First-principles data

Q: What does r²SCAN+rVV10 give for RhPt<sub>3</sub> intermetallic [Pmmm]?
A: The atomic volume is 14.7 Å³/atom.

Q: What does PET-MAD-S 1.6 (machine-learned potential) give for rubidium yttrium telluride (RbYTe<sub>2</sub>) [P6<sub>3</sub>/mmc]?
A: The atomic volume is 37.5 Å³/atom.

Task: estimate the PET-OMAD-S (machine-learned potential) result for β-Ga2Se3 [Cc].
Answer: atomic volume 24.5 Å³/atom
Experimentally, Ga2Se3 (Cc) has a volume of 24.56 Å³/atom (diffraction).

Task: estimate the HSE06 hybrid DFT result for cesium lead bromide [Cmcm].
Answer: atomic volume 39.9 Å³/atom
As measured, CsPbBr3 (Pnma) has a volume of 39.83 Å³/atom (diffraction).